Computed values

Calculations on D022 VAl3 with BEEF-vdW yield a magnetization M of 0.0 Bohr magnetons per atom.

Experiment gives LiCoO2 (R-3m) a shear modulus of 80 GPa (pulse-echo ultrasound), a Young's modulus of 191 GPa (nanoindentation) and a Poisson's ratio of 0.24 (pulse-echo ultrasound). With optB86b-vdW, we obtain for layered LiCoO2 in R-3m, #166 an isotropic shear modulus of 92.9 GPa, an E (polycrystalline average) of 232 GPa, a Poisson's ratio (polycrystalline average) of 0.251, a stiffness matrix element C11 of 361 GPa, a stiffness matrix element C12 of 106 GPa and a stiffness matrix element C13 of 71.3 GPa.

In experiments on ThSi (Pnma), a = 7.88, b = 4.15, c = 5.89 Å (diffraction, on the paper's own axes). With r2SCAN+D4, we obtain for ThSi in Pnma, #62 a lattice parameter along the a axis of 7.971 angstrom, a unit cell dimension b of 4.109 angstrom and a unit-cell parameter c of 5.899 angstrom.

Experiment gives MoI2 (Cmce) a volume of 34.64 Å³/atom (diffraction). Calculations on MoI2 in Cmce, #64 with r2SCAN+D3 yield a mean atomic volume of 35 Å^3/atom.

Calculations on Ti5Ge3 in P6_3/mcm, #193 with rVV10 yield a magnetization M of 0.0 Bohr magnetons per atom.

With revPBE+D3, we obtain for double perovskite Ba2CoWO6 a formation energy per atom of -2.3 eV atom⁻¹.

When Mo3Si (Pm-3n) is measured, the C44 is 130 GPa (single crystal, nanoindentation). Calculations on Cr3Si-type Mo3Si with revPBE yield a stiffness matrix element C33 of 454 GPa, a stiffness matrix element C44 of 109 GPa and a stiffness matrix element C66 of 109 GPa.

When Co2MnGe (Fm-3m) is measured, the formation enthalpy is -126.4 kJ/mol (powder, 298 K, high-temperature direct synthesis calorimetry). With DFT (PBE), we obtain for Co2MnGe in Fm-3m a formation energy per atom of -0.2 eV atom⁻¹.

With DFT (r2SCAN), we obtain for DyCuGe in P6_3mc, #186 a v_L of 4.36 km/s, a shear-wave speed of 2.53 km/s and a Debye temperature of 309 K.

Calculations on MnB4 in P21/c with DFT (PBE) yield a formation energy per atom of -0.3 eV atom⁻¹.

As measured, W10O29 (P2/m) has a = 12.08, b = 3.782, c = 23.62 Å (polycrystal, powder X-ray diffraction, on the paper's own axes). Calculations on beta-tungsten oxide (W10O29) with HSEsol yield a lattice parameter along the a axis of 11.961 angstrom, a unit cell dimension b of 3.749 angstrom, a unit-cell parameter c of 23.472 angstrom and a crystallographic angle β of 94.37 degrees.

When PbCuAsS3 (Pmn21) is measured, a = 7.636, b = 8.081, c = 8.747 Å (diffraction, on the paper's own axes). With BEEF-vdW, we obtain for seligmannite (PbCuAsS3) a lattice parameter along the a axis of 7.764 angstrom, a unit cell dimension b of 8.311 angstrom and a unit-cell parameter c of 9.092 angstrom.

Experiment gives YbAl2 (Fd-3m) a = 7.884 Å (powder XRD). Calculations on YbAl2 in Fd-3m with vdW-DF3-opt2 yield a lattice parameter along the a axis of 7.821 angstrom.

With HSEsol, we obtain for GdFe3(BO3)4 in R32, #155 a formation energy per atom of -2.4 eV atom⁻¹.

When BaSO4 (Pnma) is measured, the formation enthalpy is -1465 kJ/mol, or -2.531 eV/atom (barite, 298 K). With HSEsol, we obtain for BaSO4 in Pnma, #62 a formation energy per atom of -2.5 eV atom⁻¹.

Calculations on Ca2InNbO6 in P21/c with HSE06+D3 (remark: of the electrons alone, at long wavelengths) yield a refractive index of 2.03 and a refractive index anisotropy (Δn) of 0.0236.

Measurements on EuTiO3 (Pm-3m) find a bulk modulus of 180.9 GPa (cubic perovskite, powder, 300 K, high-pressure x-ray diffraction). Calculations on EuTiO3 in Pm-3m with rVV10 yield a compression modulus of 179 GPa.

With vdW-DF-cx, we obtain for Be3Mn4Si3O12S in P-43n a spin magnetic moment of Mn of 3.90 μ_B.

With optB86b-vdW, we obtain for TaNi3 in P21/m a magnetization M of 0.0 Bohr magnetons per atom.

In the lab, Bi2ZnB2O7 (phase not stated) shows a band gap of 3.03 eV. With MS2, we obtain for Bi2ZnB2O7 in Pba2, #32 a calculated electronic band gap of 2.6 eV.

Experimentally, TaC (Fm-3m) has a bulk modulus of 330 GPa. Calculations on rock-salt TaC with rev-vdW-DF2 yield a compression modulus of 334 GPa.

In the lab, YFe3 (R-3m) shows a net moment of 1.22 μB/atom (at a low temperature). With revPBE, we obtain for YFe3 in R-3m a magnetization M of 1.5 Bohr magnetons per atom.

When MoBr3 (phase not stated) is measured, the formation enthalpy is -284 kJ/mol (298 K). With revTPSS, we obtain for MoBr3 in Pmmn (remark: it relaxed far from the starting structure) a formation energy per atom of -0.6 eV atom⁻¹.

In experiments on FeSi (phase not stated), the saturation moment per atom is 0.1 μB (5 K, disordered alloy, per Fe atom, magnetisation measurements). With optB86b-vdW, we obtain for epsilon-FeSi in P2_13, #198 a magnetization M of 0.0 Bohr magnetons per atom.